Calculated properties

Q: What does PBEsol give for a neutral missing Ce atom in cubic CeO2 (48-atom cell)?
A: The net spin magnetisation per cell is 4 μ_B and the highest spin magnetic moment among all atomic sites is 0.357 μ_B.

Task: estimate the LDA result for InPd2SnBi (#12) (remark: doubtful: it includes the strain energy of another functional's geometry).
Answer: E_form -0.4 eV atom⁻¹

Task: estimate the r²SCAN result for a neutral H interstitial in In4GaN5 (Imm2) (30-atom cell, from the pure elements).
Answer: defect formation enthalpy ΔHf 0.7 eV

Q: What does EAM (force field) give for Au2Cu13 (#2)?
A: The shear modulus (VRH average) is 51.26 GPa, the E_Hill is 140.5 GPa, the Poisson's ratio (Voigt–Reuss–Hill average) is 0.371, the longitudinal sound speed in the polycrystalline material is 4.777 km s⁻¹, the vt (polycrystal) is 2.165 km s⁻¹ and the Debye temperature derived from elastic moduli is 314.4 K.

Q: What does HSE06 give for Co7Pd2Ni5 (#156) (remark: doubtful: the run may have ended in a false, metastable or unconverged electronic or spin state)?
A: The N(E) within ~0.4 eV of EF is 0.339 states/eV per atom, the near-EF spin polarization is -33.79 % and the highest spin magnetic moment among all atomic sites is 2.091 μ_B.

Task: estimate the PET-MAD-S 1.6 (machine-learned potential) result for neutral F at an interstitial site in ordered Zr0.75Ti0.25Te2 (#12) (24-atom cell, from the pure elements) (remark: doubtful: it includes the strain energy of another functional's geometry).
Answer: defect formation enthalpy ΔHf -2.3 eV

Task: estimate the OFR2 result for a Mg-for-In substitution in Ag5In (#160) (1 in 4) (remark: doubtful).
Answer: N(E) within ~0.4 eV of EF 0.273 states/eV per atom

Task: estimate the SCAN+rVV10 result for an I-for-Te substitution in CdI2-type HfTe2 (1 in 18).
Answer: N(E) within ~0.4 eV of EF 0.271 states/eV per atom

Task: estimate the vdW-DF2 result for TaIr (#51).
Answer: N(E) within ~0.4 eV of EF 0.787 states/eV per atom

Task: estimate the HSE06 result for the (11-20) surface of Pt2NiAg (R-3m) (4.1 Å film).
Answer: magnetic moment per atom 0.6 μB/atom

Task: estimate the mBEEF result for La2CoAg (#11).
Answer: calculated Eg 0.0 eV

Task: estimate the r²SCAN result for Y2IrCoZn (#44).
Answer: mean atomic volume 19 Å³ per atom

Task: estimate the r2SCAN+D3(BJ)-ATM result for the (010) facet of Ag3AuS2 (#72) (19.0 Å film).
Answer: calculated Eg (direct) 1.622 eV

Q: What does BLYP give for a neutral missing Ca atom (next to 8 Ca and 6 In) in Ca4In3 (#148) (28-atom cell)?
A: The N(E) within ~0.4 eV of EF is 0.591 states/eV per atom.

Task: estimate the LDA result for a slab cut parallel to the (10-10) plane of Mg2Ir3Sb (about 8 Å thick (on the ordered crystal's own axes), with Zn for the outermost Mg).
Answer: work function φ 5.2 eV

Experimentally, Zn3P2O8 (C2/c) has a volume of 12.80 Å³/atom (diffraction).
Q: What does SevenNet-l3i5 (machine-learned potential) give for Zn3P2O8 (#2)?
A: The mean atomic volume is 12 Å³ per atom.

Task: estimate the r²SCAN result for a Gd-for-Ag substitution in chalcopyrite AgAlTe2 (1 in 10) (remark: doubtful: it includes the strain energy of another functional's geometry).
Answer: energy of substitution 0.3 eV

Q: What does optB88-vdW give for a W-for-Zr substitution in MgZr2As2 (#127) (1 in 12)?
A: The N(E) within ~0.4 eV of EF is 0.569 states/eV per atom.

Q: What does HSE06 give for a neutral Zr vacancy in ZrNb5N6 (R32) (48-atom cell)?
A: The N(E) within ~0.4 eV of EF is 0.220 states/eV per atom.

Task: estimate the HSE06 result for Se2O (#5).
Answer: optical transition energy (median) 4.455 eV

Q: What does r2SCAN+D3(BJ) give for the (110) facet of MgYAuCu (#216) (9.5 Å film)?
A: The N(E) within ~0.2 eV of EF is 0.723 states/eV per atom.

Q: What does PET-OMat-S (machine-learned potential) give for a Ni-for-Co substitution in Co2Pd9Au (#123) (1 in 8)?
A: The energy of substitution is -0.1 eV.

Task: estimate the r²SCAN result for Ti3FeRu5Si3 (#44) (remark: doubtful: the gap is so narrow that the bands may be inverted).
Answer: electron effective mass m* 0.45 m0

Task: estimate the r²SCAN result for BaPb4Te5 (#71).
Answer: mean atomic volume 37 Å³ per atom

Q: What does vdW-DF-C09 give for a (010) film of LaYIrGa (about 10 Å thick (on the ordered crystal's own axes), with In for the outermost Ga)?
A: The work function φ is 2.5 eV.

Task: estimate the r2SCAN+rVV10 result for an Ir-for-Pb substitution in galena (PbS) (6.25% Ir) (remark: doubtful).
Answer: net spin magnetisation per cell 1 μ_B and highest spin magnetic moment among all atomic sites 0.273 μ_B

Task: estimate the r²SCAN result for a Mn-for-Hf substitution in AlB2-type HfB2 (1 in 8).
Answer: a 3.123 Å, c-axis length 3.466 Å, ⟨dNN⟩ (dopant site, 12-fold coordination) 2.491 Å and relative change in volume per atom -1.274 %

Q: What does r²SCAN give for Cs2ClF (#123)?
A: The mean atomic volume is 37 Å³ per atom.

Q: What does r²SCAN give for a neutral missing Mg atom in MgAg2TeSe4 (#74) (32-atom cell, from the pure elements)?
A: The defect formation enthalpy ΔHf is 3.4 eV.

Task: estimate the HSE06+D3(BJ) result for an atomically thin sheet of Sb3Se4 (#166) (2 layers).
Answer: N(E) within ~0.2 eV of EF 0.352 states/eV per atom

Q: What does SOGGA11 give for Mg6ZrSc7 (#38)?
A: The E_form is 0.0 eV atom⁻¹.

Q: What does HISS give for the (11-20) facet of BaMoF6 (#166) (3.7 Å film)?
A: The highest spin magnetic moment among all atomic sites is 1.298 μ_B.